compound, symmetry, system, expt., method, mean atomic volume [Å^3/atom]
Al₂Se₄Zn, "R3̄m, #166", +2% biaxial strain in the (0001) plane, unstrained Al2Se4Zn (I-4): volume 23.58 Å³/atom (diffraction), MACE-MPA-0+D3(BJ) (machine-learned potential), 23.9
As₂Ga₄NP, "R3m, #160", at 7.5 GPa, -, PET-OMAD-S (machine-learned potential), 17.6
AlCFeSc₂, "P4/mmm, #123", at 6 GPa, -, DFT-HSE06, 14.2
NScTi₂, "R3̄m, #166", -, -, DFT-r2SCAN, 15.0